First-principles data

Formula  Space group  System  observed  Functional  Volume per atom [Å³ per atom]
Na4ZnAs2  R-3m  -  -  PET-MAD-S 1.6 (machine-learned potential)  26.4
Ag2MgSiS4  P-42m, no. 111  -  -  DFT-PBEsol  21.1
In3GaN3Sb  Cm  -  -  DFT-PBEsol  19.4
SnHf2Se6  P-3m1, no. 164  +1% biaxial strain in the (0001) plane  -  r²SCAN+D3(BJ)  26.0
rhombohedral antimony  -  -  volume = 29.99 Å³/atom (78 K, diffraction)  DFT (r2SCAN)  31.6
ScFrO2  P63/mmc, no. 194  -  -  PET-MAD-S 1.6 (machine-learned potential)  17.4
CaYPS  R3m  -  -  DFT (LDA)  21.9
rock-salt InN  Fm-3m  -1.6% biaxial strain in the (110) plane  unstrained InN (P63mc): volume = 15.39 Å³/atom (diffraction)  rSCAN  12.3
Sn2Si3  Cm, no. 8  -  -  AM05  25.5
anatase-type zirconium oxide  -  -  ZrO2 (P21/c): volume = 11.73 Å³/atom (298 K, diffraction)  DFT-PBEsol  14.2
molybdenum diarsenide  C2/m, no. 12  at 10 GPa  MoAs2 (C2) at ambient pressure: volume = 16.77 Å³/atom (diffraction)  PET-OMAD-S (machine-learned potential)  15.6
CuNi2PdSc4  R-3m, no. 166  +1% biaxial strain in the (10-10) plane  -  GAM  17.7
CrRbF6  R-3, no. 148  -3.6% biaxial strain in the (0001) plane  -  DFT-PBEsol  14.6
Zr2Hf  P6/mmm, no. 191  -  -  HSE03  22.7
AgHf5  P4/mmm, no. 123  -  -  MS2  20.6
Zn3HgSe2Te2  R3m, no. 160  +1% uniaxial strain along [1-100]  -  r²SCAN+D3(BJ)  26.8
InZnTi4N2  P-6m2, no. 187  -  -  DFT (r2SCAN)  13.7
TaRb2FrO4  I-42m, no. 121  +1% biaxial strain in the (001) plane  -  r²SCAN+D3(BJ)-ATM  23.7
Hf2PtS2Se4  P3m1  -  -  r²SCAN+rVV10  23.0
CaZnBr2  R-3m  -  -  PET-OMAD-S (machine-learned potential)  38.0
Cu2BaGeS4  P3121, no. 152  -0.8% biaxial strain in the (0001) plane  unstrained Cu2BaGeS4 (P31): volume = 21.65 Å³/atom (diffraction)  DFT-PBEsol  20.7
stannite ZnCu2SiTe4  -  -  -  DFT (r2SCAN)  26.6
CdPt2B  P-3m1, no. 164  -  -  HSE12s  14.6
TaZrWMo  F-43m  -  -  PET-OMAD-S (machine-learned potential)  17.1
CuAu4  I4/mmm, no. 139  -  -  TM  15.9
Li2RbH3  I4/mmm, no. 139  -  -  r²SCAN+D3(BJ)  12.8
Mo3Ti3Ge2Si  P-62m, no. 189  -  -  LAK  15.9
CuGePTe  R3m, no. 160  -  -  hybrid DFT (HSE06)  23.1
Cd3MgSeS3  Amm2, no. 38  -  -  DFT (LDA)  24.1
ZnK2MgF6  Fm-3m, no. 225  -  -  DFT (LDA)  12.4
YLu3Zr2P6  Amm2  -  -  PET-OMat-S (machine-learned potential)  20.4
Ag2Cu3Al2  C2/m  -1% uniaxial strain along [001]  -  DFT (r2SCAN)  13.9